- SCl2 (P21): r2SCAN+D4 net magnetic moment μ 0.0 μB per atom
- FeVO3 (R-3), double counting: following, kelvin: 600: PBEsol+DMFT at 600 K DMFT magnetic-ion character of the band-edge states (lesser of the two edge values, 0 if there is no gap or a broad band defines it) 79 %
- calcite-type VBO3: GGA-PBE D_calc 4.01 g/cm³, energy relative to the most stable decomposition products 28 meV/atom, cohesive energy per atom 6.50 eV/atom, density of states at the Fermi level 0.40 per eV per atom
- PrSmMg2Ag4 (P4/mmm): GGA-PBE mean atomic volume 23 Å³/atom
- ilmenite NiMnO3 (R-3): PBE+U D_calc 5.39 g/cm³
- GdCuAu (Pnma): r²SCAN calculated band-gap energy 0.0 eV
- K2CdO2 (I4/mmm): r2SCAN+rVV10 mean atomic volume 21 Å³/atom; vs expt.: K2CdO2 (Pbcn): volume 19.20 Å³/atom (diffraction)
- TaNb3 (Pm-3n): r²SCAN formation energy 0.1 eV/atom
- Ba2Ag3P2I (R-3m): GGA-PBE mean atomic volume 29 Å³/atom
- Pr5Si3O12N (Pm): r²SCAN D_calc 5.73 g/cm³
- Cs2GeBrF5 (I4mm): r2SCAN+rVV10 net magnetic moment μ 0.0 μB per atom
- ZrVSb (P4/nmm): r²SCAN D_calc 7.56 g/cm³, energy relative to the most stable decomposition products 55 meV/atom, cohesive energy per atom 4.83 eV/atom, density of states at the Fermi level 0.67 per eV per atom
- MnWO4 (P2/c): r2SCAN+U+rVV10 highest magnetic moment on any atom 4.16 μ_B, magnetization 0.00 T, energy gain of the FM state over the most stable alternative spin configuration -6 meV per magnetic atom; vs expt.: ordered moment 4.6 μB (for Mn, at a low temperature, by neutron powder diffraction, on a polycrystal)
- kieserite (MgSO4·H2O): HSE06+D3 mean atomic volume 10 Å³/atom; vs expt.: volume 9.88 Å³/atom (diffraction)
- LiCuS (F-43m): r²SCAN formation energy -0.8 eV/atom
- Cd3Co3Fe2O12 (Ia-3d): r2SCAN+U net magnetic moment μ 0.9 μB per atom